Calculated properties

compound & space group & measured & theory & result \\
\hline
Ga$_{2}$Al$_{2}$La & P-3m1 & - & DFT-PBE & average DOS within approximately ±0.2 eV of the Fermi level 0.460 states/eV per atom \\
CuInS2 & R-3m & CuInS2 (I-42d): volume 21.20 Å³/atom (diffraction) & DFT-PBEsol & V/N 22 A^3/atom \\
B2 CdCa & Pm-3m & - & SCAN & V/N 27 A^3/atom \\
Cs$_{2}$SeCl$_{6}$ (cesium hexachloroselenate(IV)) & Fm-3m & - & DFT-PBE & calculated minimum vertical band gap 2.821 eV \\